Calculated properties

LiLa2RuO6 (space group P21/c), -1.5% uniaxial strain along [010]
functional: GGA-PBE
remark: not the ground state
unit cell dimension a: 5.584 Å
lattice parameter b: 5.692 Å
lattice constant c: 9.667 Å
mass per unit volume: 6.373 g cm⁻³
average distance from each atom to its closest neighbor: 2.070 Å
smallest first-neighbour distance of ruthenium: 1.967 Å
lab value: LiLa2RuO6 (P21/c): a = 5.556, b = 5.598 Å (powder, 300 K, neutron diffraction, on the paper's own axes)